Simulation summary

DFT-r2SCAN gives HfZrPd6 (P4/mmm) a volume of 15.9 Å³/atom.
Stillinger-Weber (force field) predicts that Cd2Hg2STe3 (R3m) has a bulk elastic modulus of 47 GPa.
vdW-DF-cx predicts that MoGaOF2 (P4/mmm) (remark: doubtful) has a volume of 13.9 Å³/atom.
DFT-HSE06 predicts that Ca3Ga3Si2TaO14 (P321) has a unit-cell parameter a of 8.139 Å, a unit cell dimension c of 4.984 Å, a calculated density of 4.590 g/cm3 and an average nearest-neighbor distance of 1.819 Å. Experiment gives Ca3Ga3Si2TaO14 (P321) a = 8.112, c = 4.986 Å (diffraction) and a density of 4.63 g/cm³ (langasite type, single crystal, 298 K).
MACE-MPA-0 (machine-learned potential) predicts that PtCo3Al4 (P4/mmm) has a bulk elastic modulus of 193 GPa.
PBEsol+DMFT predicts that Ta4RhFe3 (P4/mmm) has a highest long-lived on-site d-electron moment in the paramagnetic (PM) phase of 1.024 μ_B, a highest instantaneous on-site magnetic moment of the d electrons of 1.924 μ_B and a mass enhancement factor of 2.260.
DFT-r2SCAN gives LiCu2InTiSe4 (P-42m) an electron band mass of 0.88 m0.
DFT-r2SCAN predicts that VSi4C4Sn (Cm) has a magnetic moment of 0.10 μB per atom.
PET-MAD-S 1.6 (machine-learned potential) gives Al5As2Sb3 (R3m) (remark: without LO-TO splitting) a maximum zone-center phonon frequency (no LO-TO splitting) of 360 1/cm.
r2SCAN+rVV10 predicts that C11H24Cl6Al2Te2 (P-1) has a computed minimum direct energy gap of 4.466 eV.
MACE-MPA-0 (machine-learned potential) predicts that Ba2HfSe4 (I4/mmm) has a bulk elastic modulus of 49 GPa.
DFT-HSE06 gives Sc10FeRu (P-1) a DOS near EF (about ±0.4 eV) of 0.761 states/eV per atom.
PBE0 predicts that BaLaAgSe3 (P2_1/m) has a computed minimum direct energy gap of 2.648 eV and a median of the energy distribution of optical transitions of 6.829 eV.
PET-OMAD-S+D3(BJ) (machine-learned potential) gives BeCd3SeTe3 (Cm) an E_form of -0.29 eV atom⁻¹.
DFT-r2SCAN gives Ta6PdAu (P4/mmm) a volume of 17.5 Å³/atom.
DFT-PBEsol gives AgCu7 (R-3m) a DOS near EF (about ±0.2 eV) of 0.293 states/eV per atom.